{"compound": "RbAlP", "space_group": "C2/m", "system": "uniaxial [010] strain of +0.8%", "method": "TASK", "hole effective mass (harmonic mean over directions) [m₀]": 0.550}
{"compound": "CsRbLi₂Br₄", "space_group": "Imm2", "system": "+3.6% [100]/[010] shear strain", "method": "optPBE-vdW", "remark": "doubtful", "hole effective mass (harmonic mean over directions) [m₀]": 1.302}
{"compound": "YCrO3", "space_group": "Pnma", "system": "+0.8% uniaxial strain along [100]", "method": "vdW-DF", "remark": "not the ground state", "hole effective mass (harmonic mean over directions) [m₀]": 2.495, "largest local magnetic moment (spin contribution) [Bohr magnetons]": 2.741, "measured": "YCrO3 (Pnma): ordered moment = 2.45 μB (for Cr, at 12 K, by neutron diffraction, on a powder)"}
{"compound": "PbSrAsSbO₆", "space_group": "F4̄3m", "method": "PBEsol", "remark": "doubtful: the gap is so narrow that the bands may be inverted", "hole effective mass (harmonic mean over directions) [m₀]": 0.584}